Simulation summary

## Ca2Hf3O8 (C2/m)
HSE06 results
theoretical bandgap: 5.8 eV

## monoclinic KCuHfSe₃ (P2₁/m)
HSE06 results
theoretical minimum direct energy gap: 1.15 eV
theoretical band-gap energy (incl. SOC): 1.11 eV
measured: band gap 1.3 eV (powder, diffuse reflectance)

## Fe24PoS47 (Pm)
HSE06 results
theoretical bandgap: 2.1 eV

## hexagonal Cs₂RbPd₃In₅ (P6̄m2)
r²SCAN+rVV10 results
formation energy: -0.3 eV/atom